{"compound": "Cs2MnF6", "space_group": "Fm-3m", "method": "DFT-PBE", "largest single-site spin moment (m_max) [μB]": 2.831}
{"compound": "NiMgKO6I", "space_group": "No. 149", "method": "DFT-PBEsol", "largest single-site spin moment (m_max) [μB]": 1.535}
{"compound": "AlInZnS4", "space_group": "No. 82", "system": "substitutional germanium on the indium site (GeIn), 1/5 substitution", "method": "DFT (LDA)", "largest single-site spin moment (m_max) [μB]": 0.170}
{"compound": "Co2EuSi2", "space_group": "No. 139", "system": "(101) surface, 3.6 Å thick", "method": "DFT-PBE", "largest single-site spin moment (m_max) [μB]": 6.531}
{"compound": "AsVO4", "space_group": "No. 63", "method": "DFT (LDA)", "largest single-site spin moment (m_max) [μB]": 1.999}
{"compound": "manganese selenite (MnSeO3)", "space_group": "No. 62", "system": "(100) surface, 9.0 Å thick", "method": "DFT (LDA)", "remark": "not the ground state", "largest single-site spin moment (m_max) [μB]": 4.808}
{"compound": "copper chromium disulfide (CuCrS2)", "space_group": "No. 160", "system": "(11-20) surface, 6.9 Å thick", "method": "DFT-PBE", "largest single-site spin moment (m_max) [μB]": 3.359}
{"compound": "Mn4MgO6", "space_group": "No. 2", "method": "DFT-r2SCAN", "largest single-site spin moment (m_max) [μB]": 3.798}
{"compound": "NbWVTiO8", "space_group": "No. 47", "method": "DFT-PBEsol", "remark": "doubtful", "largest single-site spin moment (m_max) [μB]": 1.219}
{"compound": "InAl3Sb4", "space_group": "No. 215", "system": "neutral antisite aluminum on the antimony sublattice (AlSb), simulation box of 32 atoms", "method": "DFT (LDA)", "largest single-site spin moment (m_max) [μB]": 0.000}
{"compound": "MnCdTe2", "space_group": "No. 164", "method": "HSEsol", "largest single-site spin moment (m_max) [μB]": 4.473}
{"compound": "SbFeO3", "space_group": "No. 160", "method": "SCAN", "largest single-site spin moment (m_max) [μB]": 3.990}
{"compound": "AlGaIn2O6", "space_group": "No. 146", "system": "substitutional lead on the indium site (PbIn) (site 2 of 2), 1/8 substitution", "method": "DFT-PBEsol", "largest single-site spin moment (m_max) [μB]": 0.205}
{"compound": "Mo3TaS5Se3", "space_group": "No. 156", "method": "DFT-PBEsol", "remark": "doubtful", "largest single-site spin moment (m_max) [μB]": 0.000}
{"compound": "barium manganate(V) (Ba3Mn2O8)", "space_group": "No. 166", "method": "DFT-PBEsol", "largest single-site spin moment (m_max) [μB]": 1.573}
{"compound": "ZnMnS2", "space_group": "No. 8", "method": "DFT-PBE", "largest single-site spin moment (m_max) [μB]": 3.894}
{"compound": "potassium chromium disulfide (KCrS2)", "space_group": "No. 166", "system": "(11-20) surface, 3.6 Å thick", "method": "DFT-PBE", "largest single-site spin moment (m_max) [μB]": 2.938}
{"compound": "corundum-type chromium(III) oxide", "experiment": "ordered moment = 2.8 μB (corundum, for Cr, neutron diffraction)", "method": "DFT (LDA)", "largest single-site spin moment (m_max) [μB]": 2.433}
{"compound": "Mo2SSe3", "space_group": "No. 156", "system": "substitutional iron on the molybdenum site (FeMo) (next to 6 Se), 1/8 substitution", "method": "PBE+D3(BJ)", "largest single-site spin moment (m_max) [μB]": 1.859}
{"compound": "In2EuAs2", "space_group": "No. 194", "method": "DFT-r2SCAN", "largest single-site spin moment (m_max) [μB]": 6.836}
{"compound": "wurtzite AlN", "space_group": "P63mc", "system": "neutral N vacancy, 36-atom cell", "method": "optB88-vdW", "largest single-site spin moment (m_max) [μB]": 0.164}
{"compound": "WNiSrBaO6", "space_group": "No. 216", "method": "DFT (LDA)", "largest single-site spin moment (m_max) [μB]": 1.576}
{"compound": "rutile chromium dioxide", "space_group": "No. 136", "system": "(001) surface, 7.2 Å thick", "method": "DFT-r2SCAN", "largest single-site spin moment (m_max) [μB]": 2.777}
{"compound": "GaCrS2Br2", "space_group": "No. 25", "system": "two-dimensional crystal, thickness 1 layer", "method": "DFT-PBE", "largest single-site spin moment (m_max) [μB]": 3.210}
{"compound": "MnBi2Se2Te2", "space_group": "R-3m", "method": "r2SCAN+rVV10", "largest single-site spin moment (m_max) [μB]": 4.321}
{"compound": "FeCo", "space_group": "No. 187", "system": "(11-20) surface, 6.1 Å thick", "method": "DFT-PBEsol", "remark": "doubtful", "largest single-site spin moment (m_max) [μB]": 2.941}
{"compound": "Zn2NCl", "space_group": "No. 156", "system": "neutral chlorine self-interstitial (Cl_i), +2% biaxial epitaxial strain on (0001) (ordered-phase indexing), 36-atom simulation cell", "method": "PBE+D3(BJ)", "remark": "doubtful", "largest single-site spin moment (m_max) [μB]": 0.577}
{"compound": "gallium(II) selenide (GaSe)", "system": "substitutional lead on the gallium site (PbGa) in a sheet, +2% in-plane biaxial strain, 1 in 18 substituted", "method": "DFT-r2SCAN", "largest single-site spin moment (m_max) [μB]": 0.141}
{"compound": "vanadium(III) oxide chloride (VOCl)", "space_group": "No. 59", "system": "two-dimensional crystal, thickness 1 layer", "method": "r2SCAN+D3(BJ)", "largest single-site spin moment (m_max) [μB]": 1.876}
{"compound": "rutile vanadium dioxide", "space_group": "No. 136", "system": "(001) surface, 4.2 Å thick", "method": "PBE+U", "largest single-site spin moment (m_max) [μB]": 1.119}
{"compound": "B2 FeRh", "space_group": "Pm-3m", "experiment": "ordered moment = 3.3 μB (for Fe, in the antiferromagnetic phase, by neutron diffraction)", "method": "DFT-PBEsol", "largest single-site spin moment (m_max) [μB]": 3.144}
{"compound": "HfGeTi2O8", "space_group": "No. 143", "system": "substitutional nitrogen on the oxygen site (NO) (next to 1 Hf and 1 Ti), 12.5% N doping", "method": "DFT-r2SCAN", "remark": "doubtful", "largest single-site spin moment (m_max) [μB]": 0.589}